Within LAK, the (100) surface of gamma-P3N5 in Imm2 (3.9 Å film) is found to have an ionization potential of 5.13 eV.

Within DFT (LDA), a Pt-for-Ir substitution (Pt_Ir) in lanthanum iridium silicide (LaIrSi3) in I4mm (1-in-5 replacement) is found to have a density of states within about 0.4 eV of the Fermi level of 0.332 states/eV per atom.

PdNiSi in P-62m was studied in WC, where its density of states within about 0.4 eV of the Fermi level equals 0.279 states/eV per atom.

Within r²SCAN+D3(BJ), an isolated sheet of BiLuOS2 in P4/nmm (thickness 1 layer) is found to have an ionization potential of 4.89 eV.

ordered Cd0.25Hg0.75Te in P-43m was studied in PET-MAD-S 1.6 (machine-learned potential), where its elastic Debye temperature equals 115.2 K.

An isolated sheet of ordered GaTe0.5Se0.5 in P63mc (layer count 2) was studied in HSE06@PBE, where its calculated smallest direct gap equals 1.640 eV. Measurements on GaTe0.5Se0.5 (alloy, monoclinic, C2/m) find a band gap of 1.8 eV (nanostructure, photoluminescence).

Within r²SCAN+rVV10, the (0 1 0) face of tantalum vanadium oxide (TaVO5) in P21/m (5.6-Å-thick slab) is found to have a calculated smallest direct gap of 2.618 eV.

lithium lanthanum silicide (Li3La3Si4) in Amm2 was studied in r²SCAN+D3(BJ) (remark: doubtful: it includes the strain energy of another functional's geometry), where its energy of mixing from La3Si2 and Li3Si2 in the P4/mbm structure equals 178.3 meV/atom.

AlGaF6 in R-3 was studied in DFT (PBE), where its calculated band gap equals 5.76 eV.

A sheet of Ge2PbC3 in P3m1 (2 layers) was studied in rev-vdW-DF2, where its density of states within about 0.2 eV of the Fermi level equals 0.174 states/eV per atom.

Within rigid-ion Morse (force field), a (0 1 0)-oriented ordered Ge0.25Si0.75O2 surface in Immm (9.1-Å-thick slab) is found to have a surface energy of 1.96 J/m².

Within DFT (LDA), AsBrZn2 in R3m is found to have an energy of formation of -0.39 eV per atom.